Calculated properties

Crystal, Space group, System, observed, Method, Remark, Result
trigonal Se, P3121, +1% uniaxial strain along [11-20], unstrained Se (P3121): volume = 27.26 Å³/atom (diffraction), LDA, doubtful: it relaxed to a cell whose proportions differ from the given one's by over 8%, V/N 23.0 Å3/atom
1T-SnSe2, -, (0001) plane strained biaxially by -3%, unstrained SnSe2 (P-3m1): volume = 25.73 Å³/atom (diffraction), SevenNet-0+D3(BJ) (machine-learned potential), -, V/N 24.3 Å3/atom
Cr2BiCo3O8, #166, -, -, PBE+U, -, ΔH_f -1.49 eV atom⁻¹
NaCl-type BaSe, -, (001) plane strained biaxially by +2.4%, "unstrained BaSe (B1, Fm-3m): density = 5.02 g/cm³", PBE, -, calculated density 4.651 g/cm³; average distance from each atom to its closest neighbor 3.310 angstrom; shortest Se–X distance (X in the first shell) 3.310 angstrom; longest Se bond length in the first coordination shell 3.416 angstrom; strain perpendicular to the (001) plane -0.766 %
Sb4S3Se3, #11, (001) plane strained biaxially by +1%, -, r2SCAN+D3(BJ), -, electron band mass 0.35 m₀
TiSi2NbC4, #156, (0001) plane strained biaxially by -2.4%, -, PBE, -, density of states N(E) averaged over approximately E_F ± 0.2 eV 0.320 states/eV per atom
HfO2, #137, -, "HfO2 (P21/c): shear modulus = 109.2 GPa (powder, sonic resonance at room temperature); HfO2 (phase not stated): Young's modulus = 220 GPa", optB88-vdW, -, arithmetic mean of the Voigt and Reuss shear moduli 40.98 GPa; Young's modulus (Voigt–Reuss–Hill average) 114.5 GPa; stiffness matrix element C11 366.4 GPa; stiffness matrix element C12 232.3 GPa; stiffness matrix element C13 61.69 GPa
Hf3CoRu2B3, #38, (100) plane strained biaxially by +2%, -, MACE-MPA-0 (machine-learned potential), -, "strain energy per atom 11.92 meV atom⁻¹; average in-plane normal stress (+ tensile, − compressive) 7.378 GPa"
CsICl2, R-3m, +1.5% shear strain between [0001] and [1-100], -, PBEsol, -, average distance from each atom to its closest neighbor 2.808 angstrom; shortest Cl–X distance (X in the first shell) 2.540 angstrom; longest Cl bond length in the first coordination shell 2.540 angstrom
ZrWO5, #107, at 7.5 gigapascals, -, LDA, -, volume change -5.668 %
YScO3, R3c, -, -, LDA, -, ΔH_f -3.92 eV atom⁻¹
CsRb, #123, -, -, LDA, -, computed electronic band gap 0.00 eV
tetragonal perovskite BaTiO3, -, at 7.5 gigapascals, "BaTiO3 (tetragonal perovskite, P4mm) at ambient pressure: highest zone-centre phonon = 520 cm⁻¹ (powder, 300 K, Raman spectroscopy)", PBEsol, without LO-TO splitting, highest Γ-point phonon frequency 506 cm^-1
L10 PdHg, -, (001) plane strained biaxially by +3%, -, PBE, without LO-TO splitting, highest Γ-point phonon frequency 143 cm^-1
cubic RbPbI3, #221, -, -, WC, -, electron band mass 0.16 m₀
ZrNi3, #221, -, -, LDA, -, lowest Γ-point phonon frequency excluding acoustic modes (imaginary reported as negative) 159.3 cm^-1